DFT results

At the DFT-PBEsol level, a (1 0 0)-oriented surface of In3PAs2 in #44 (4.3 Å film) shows a calculated band gap of 1.57 eV. When bulk In3PAs2 (alloy, F-43m) is measured, the band gap is 0.7 eV (0 K, transmission edge and photoluminescence).
At the DFT-HSE06 level, MnCoFe3Ni3 in #107 (remark: doubtful: it includes the strain energy of another functional's geometry) shows a formation energy from the elements of -0.09 eV per atom.
According to mBEEF, a neutral selenium-on-sulfur antisite (next to 3 Ta) in Hf2TaS2Se4 in #156 (36-atom cell, from the pure elements) (remark: doubtful: it includes the strain energy of another functional's geometry) has a formation enthalpy of 0.36 eV.
According to DFT-PBEsol, palladium-site copper (site 3 of 3) in Fe6CoPd3Ni2 in #99 (8.33% Cu) has a DOS within ~0.4 eV of EF of 0.865 states/eV per atom, a degree of spin polarisation around EF of -52.95 %, a total spin magnetic moment of the cell of 81.69 μ_B and a maximum local spin moment of 2.872 μ_B.
At the vdW-DF2 level, a (0 1 0)-oriented surface of Sc3AsSe2 in #12 (5.7 Å film) shows a DOS within ~0.2 eV of EF of 0.580 states/eV per atom.
According to DFT-HSE06, the (11-20) surface of Ag4CuIn in P3m1 (8.8 Å film) (remark: doubtful) has a DOS within ~0.2 eV of EF of 0.357 states/eV per atom.
According to r2SCAN+D3(BJ)-ATM, P substituting for Te in Mo3S3Se2Te in P3m1 (1 in 4) has an energy of substitution of 0.05 eV.
According to r2SCAN+SOC, a neutral hafnium vacancy defect (site 2 of 4) in Hf4Ti2CN5 in #1 (24-atom cell) has a DOS within ~0.4 eV of EF of 0.270 states/eV per atom.
At the DFT-r2SCAN level, PtCu4Ni2 in #2 shows a cell volume per atom of 11.8 A^3/atom.
At the DFT-HSE06 level, a (10-10)-oriented surface of ScHf2Rh4Zn in #166 (5.2 Å film) (remark: doubtful: it includes the strain energy of another functional's geometry) shows a γ_surf of 2.02 J m-2.
According to AM05, the (110) surface of Pd2AgSb in Fm-3m (11.4 Å film) (remark: doubtful: it includes the strain energy of another functional's geometry) has a γ_surf of 1.03 J m-2.
At the MACE-MPA-0 (machine-learned potential) level, In3Au2SbP4 in #8 shows an elastic-constant Debye temperature TD of 191.9 K.
According to r2SCAN+SOC, a neutral carbon vacancy defect in Hf3NbCN2 in #44 (35-atom cell) has a DOS within ~0.4 eV of EF of 0.422 states/eV per atom.
According to DFT-PBEsol, Fe16IrAu in #12 has a mass density of 10.17 g/cm³, a mean NN distance of 2.403 Å, a cell parameter a of 9.018 Å, a lattice parameter b of 8.580 Å, a cell parameter along the c axis of 5.703 Å and a lattice parameter β (conventional cell) of 108.3 degrees.
At the DFT-HSE06 level, a neutral zinc-on-aluminum antisite (5-fold site) in Ca2MgZn4Al3 in #115 (30-atom cell) shows a DOS within ~0.4 eV of EF of 0.374 states/eV per atom.
At the PET-OMat-S (machine-learned potential) level, ordered Ba2Mg0.5Zn0.5Bi2 in #23 shows a transverse sound velocity vt of the polycrystalline aggregate of 1.486 km/s and an elastic-constant Debye temperature TD of 144.4 K.